First-principles data

Na2SnTeO6 (R3) by GGA-PBEsol → computed bandgap 2.6 eV
orthorhombic Y<sub>2</sub>Sc<sub>2</sub>InN<sub>5</sub> (Immm, orthorhombic) by CAM-B3LYP → computed bandgap 5.0 eV
tetragonal MgCu<sub>2</sub>GeTe<sub>4</sub> (I-42m, tetragonal), under 8 GPa by optPBE-vdW → computed bandgap 0.2 eV
orthorhombic AuPdAgIn (Pmmm, orthorhombic) by PBEsol+DMFT → computed bandgap 0.0 eV
LaYPtCu (Amm2) by HSE → computed bandgap 0.0 eV
SrCdO2 (P4/mmm, No. 123), on the lattice of SrCuO2 by HSE → computed bandgap 0.0 eV
trigonal Ta<sub>4</sub>W<sub>2</sub>Ti<sub>3</sub> (P-3m1, trigonal), using the Ta<sub>4</sub>W<sub>2</sub>Mo<sub>3</sub> cell parameters by GGA-PBEsol → computed bandgap 0.0 eV
rhombohedral LiLu<sub>2</sub>NbO<sub>6</sub> (R3, rhombohedral) by HSE12s → computed bandgap 5.8 eV
tetragonal AuAg (P4/nmm, tetragonal) by r²SCAN → computed bandgap 0.0 eV
AgCuAl2Te4 (I-4), +2% biaxial strain in the (100) plane by GW (G0W0 from HSE06) → computed bandgap 2.2 eV
Pb5SnSe6 (P-3m1) by r²SCAN → computed bandgap 0.5 eV
CdZn3O4 (P-4m2), +0.5% uniaxial strain along [001] by HSE → computed bandgap 1.8 eV; vs observed: CdZn3O4 (alloy, P63mc): band gap = 2.46 eV (film, near-band-edge luminescence)
triclinic LaSeO<sub>3</sub>F (P-1, triclinic) by GW (G0W0 from r2SCAN) → computed bandgap 7.0 eV
Zr8ZnCdGa2 (P422) by r2SCAN+SOC → computed bandgap 0.0 eV
orthorhombic P<sub>2</sub>O<sub>3</sub> (Fdd2, orthorhombic) by HSE → computed bandgap 5.4 eV
orthorhombic YB (Cmcm, orthorhombic) by HSE → computed bandgap 0.0 eV